[PET-OMAD-S (machine-learned potential)] In2AlP3 (space group P1): V/N = 24 Å³ per atom
[GGA-PBEsol] In3GaP2As2 (space group Fmm2): V/N = 25 Å³ per atom
[PET-OMAD-S (machine-learned potential)] titanium monoselenide (space group Pnma): V/N = 17 Å³ per atom [experiment: volume = 17.56 Å³/atom (diffraction)]
[vdW-DF-cx] GeSb2Se4 (space group R3m): V/N = 25 Å³ per atom
[revPBE+D3(BJ)] Bi2Sb6SeSTe10 (space group Pm): V/N = 30 Å³ per atom
[r²SCAN] alpha-PbO2-type tin dioxide: V/N = 12 Å³ per atom [experiment: SnO2 (P42/mnm): volume = 11.92 Å³/atom (diffraction)]
[GGA-PBEsol] ferroelectric lithium niobate (space group R3c): V/N = 11 Å³ per atom [experiment: volume = 10.61 Å³/atom (293 K, diffraction)]
[GGA-PBE] Cu3Au-type TiZn3: V/N = 15 Å³ per atom [experiment: volume = 15.20 Å³/atom (diffraction)]
[PET-MAD-S 1.6 (machine-learned potential)] Pt2GeSi (space group Pmc21): V/N = 16 Å³ per atom
[MACE-MPA-0 (machine-learned potential)] SnSiO4 (space group C2): V/N = 20 Å³ per atom
[Buckingham (force field)] brookite titanium dioxide: V/N = 11 Å³ per atom [experiment: volume = 10.72 Å³/atom (diffraction)]
[PET-OMat-S (machine-learned potential)] Cd2AsBr (space group P3m1): V/N = 33 Å³ per atom